Computed values

- TiZr2Ta5Si4 (Cmm2, orthorhombic), -1% uniaxial strain along [010]: GGA-PBEsol volume 16.3 Å³/atom
- SiO2 (silica) (Cc, monoclinic): GGA-PBEsol volume 15.5 Å³/atom [expt.: volume 14.74 Å³/atom (diffraction)]
- LiBiO2 (R-3m, rhombohedral): SevenNet-l3i5+D3(BJ) (machine-learned potential) volume 13.2 Å³/atom [expt.: LiBiO2 (Ibam): volume 14.51 Å³/atom (diffraction)]
- 3R-MoSSe (R3m, rhombohedral): PBE+D3(BJ) volume 18.3 Å³/atom
- MoWS4 (P-6m2, hexagonal), +2% biaxial strain in the (0001) plane: optB88-vdW volume 19.1 Å³/atom
- LaYO3 (lanthanum yttrium oxide) (P3m1, trigonal): DFT-LDA volume 14.3 Å³/atom
- WMoTeSe3 (P1, triclinic): r2SCAN+rVV10 volume 22.0 Å³/atom
- Hg3CdS2Te2 (P4/mmm, tetragonal): GGA-PBE volume 25.7 Å³/atom
- LaYRh6Sn4 (P6/mmm): BLYP volume 21.3 Å³/atom
- HfMoN2 (P-3m1, trigonal): GGA-PBEsol volume 10.7 Å³/atom
- HfNiGe2Si2 (F222, orthorhombic): PET-OMat-S (machine-learned potential) volume 15.6 Å³/atom
- In (Im-3m): GGA-PBE volume 27.8 Å³/atom [expt.: In (I4/mmm): volume 26.02 Å³/atom (diffraction)]
- SrTiO3 (P63/mmc), +2.4% biaxial strain in the (0001) plane: rigid-ion Morse (force field) volume 13.0 Å³/atom [expt.: unstrained SrTiO3 (Pm-3m): volume 11.85 Å³/atom (diffraction)]
- Janus SnSSe: DFT-LDA volume 23.4 Å³/atom
- Fe7Ni (Im-3m, cubic), +3% uniaxial strain along [110]: EAM (force field) volume 11.8 Å³/atom
- InGa2As2Sb (Imm2, orthorhombic): GGA-PBE volume 27.9 Å³/atom